Crystal	Space group	Case	Theory	Remark	Volume per atom [Å^3/atom]	measured
cotunnite-type barium hydride	-	-	PET-OMat-S (machine-learned potential)	-	19	volume = 18.54 Å³/atom (diffraction)
Ti₂ZrMoSi₄	No. 6	-1% uniaxial strain along [001]	DFT (PBE)	-	15	-
AlB₃As₄	No. 187	-	GFN1-xTB (tight binding)	doubtful: it relaxed to a cell whose proportions differ from the given one's by over 8%	18	-
hcp chromium	-	-	RPBE	-	12	Cr (Im-3m): volume = 11.99 Å³/atom (diffraction)
ordered In₀.₇₅Ga₀.₂₅Te₀.₅Se₀.₅	No. 156	+0.5% biaxial strain in the (0001) plane	PET-OMAD-S+D3(BJ) (machine-learned potential)	-	29	-
lithium chloride	No. 194	-	PET-OMAD-S (machine-learned potential)	-	16	LiCl (Fm-3m): volume = 17.00 Å³/atom (diffraction)
Ru₃HgC	No. 221	-3% uniaxial strain along [110]	DFT (PBE)	-	14	-
Cu4BN2Cl	P4/mmm	-	SCAN	-	12	-
HfWO₅	No. 107	-	DFT (PBEsol)	-	19	-
TiSnS₄	No. 74	at 4 GPa	SevenNet-l3i5 (machine-learned potential)	-	21	-
Hf₂ZrTi₃H₆	No. 6	-1.2% uniaxial strain along [001]	SevenNet-0 (machine-learned potential)	-	11	-
ordered Cd₀.₂₅Mg₀.₇₅O	No. 38	-	PET-OMAD-S+D3(BJ) (machine-learned potential)	-	13	-